Computed values

## ordered CsCl0.75Br0.25 [I4/mmm]
r²SCAN results
remark: doubtful
direction-averaged hole mass m_h (harmonic mean): 1.696 m0

## Mg2Cd2S3Se [Cm]
r²SCAN results
remark: doubtful
direction-averaged hole mass m_h (harmonic mean): 0.617 m0

## CdHg2C3N6 [C2/m]
r²SCAN results
remark: doubtful
direction-averaged hole mass m_h (harmonic mean): 0.750 m0

## SrYCuS3 [P21/m]
GGA-PBEsol results
remark: doubtful
direction-averaged hole mass m_h (harmonic mean): 0.996 m0

## InSeO3F [P21/m]
r²SCAN results
direction-averaged hole mass m_h (harmonic mean): 1.525 m0

## CsCdTlCl6 [P312]
r²SCAN results
remark: doubtful
direction-averaged hole mass m_h (harmonic mean): 8.523 m0

## Ca4GeS5 [I4]
TPSS results
direction-averaged hole mass m_h (harmonic mean): 0.675 m0

## In2Se5 [I4/m]
r²SCAN results
direction-averaged hole mass m_h (harmonic mean): 0.699 m0

## Ba2Bi2S5 [C2/m]
SOGGA results
remark: doubtful
direction-averaged hole mass m_h (harmonic mean): 0.342 m0

## Ca2MoN3 [P-1]
GGA-PBEsol results
direction-averaged hole mass m_h (harmonic mean): 1.438 m0
arithmetic mean of the Voigt and Reuss shear moduli: 41.01 GPa
Hill Young's modulus E_H: 107.9 GPa
ν_VRH: 0.316
polycrystalline longitudinal elastic wave velocity v_l: 6.096 km/s

## sphalerite-type CdTe
GLLB-SC results
direction-averaged hole mass m_h (harmonic mean): 0.193 m0
experimental value: hole mass 0.72 mₑ (of the heavy hole)

## Rb3KThSe4 [P1]
r²SCAN results
remark: doubtful
direction-averaged hole mass m_h (harmonic mean): 1.492 m0

## Y3LuW4N12 [C2]
optPBE-vdW results
direction-averaged hole mass m_h (harmonic mean): 1.002 m0

## GaAlSe3 [C2/m]
GAM results
direction-averaged hole mass m_h (harmonic mean): 1.183 m0

## Ti2Ru3Sb2 [R3m]
r2SCAN+SOC results
direction-averaged hole mass m_h (harmonic mean): 0.464 m0

## SrCdAsI [R-3m]
rVV10 results
direction-averaged hole mass m_h (harmonic mean): 0.264 m0
arithmetic mean of the Voigt and Reuss shear moduli: 13.72 GPa
Hill Young's modulus E_H: 35.09 GPa
elastic stiffness coefficient c11: 56.79 GPa
elastic stiffness coefficient c12: 19.49 GPa

## CaTeMoO6 [P-421m]
rev-vdW-DF2 results
remark: doubtful
direction-averaged hole mass m_h (harmonic mean): 2.506 m0

## Pb4Sn2S2Te3Se [Amm2]
GGA-PBEsol results
remark: doubtful: the gap is so narrow that the bands may be inverted
direction-averaged hole mass m_h (harmonic mean): 0.133 m0

## Ba3La4O9 [R3]
GGA-PBEsol results
remark: doubtful
direction-averaged hole mass m_h (harmonic mean): 2.199 m0

## BaPbO2 [Pmc21]
r2SCAN+D3(BJ) results
remark: doubtful
direction-averaged hole mass m_h (harmonic mean): 0.520 m0

## ordered Zn0.75Hg0.25Se [Cm]
r²SCAN results
direction-averaged hole mass m_h (harmonic mean): 0.259 m0
arithmetic mean of the Voigt and Reuss shear moduli: 23.65 GPa
Hill Young's modulus E_H: 62.71 GPa
ΔE_mix vs. P63mc ZnSe and P63mc HgSe: 20.36 meV/atom
ν_VRH: 0.326
polycrystalline longitudinal elastic wave velocity v_l: 3.881 km/s

## InGa2Te3 [Cm]
rVV10 results
remark: doubtful: the gap is so narrow that the bands may be inverted
direction-averaged hole mass m_h (harmonic mean): 0.133 m0

## ordered Hg0.5Zn0.5S [I-42d]
rMS-RPBEl results
direction-averaged hole mass m_h (harmonic mean): 0.325 m0

## InSe3 [P1]
r2SCAN+D3(BJ)-ATM results
remark: doubtful
direction-averaged hole mass m_h (harmonic mean): 0.947 m0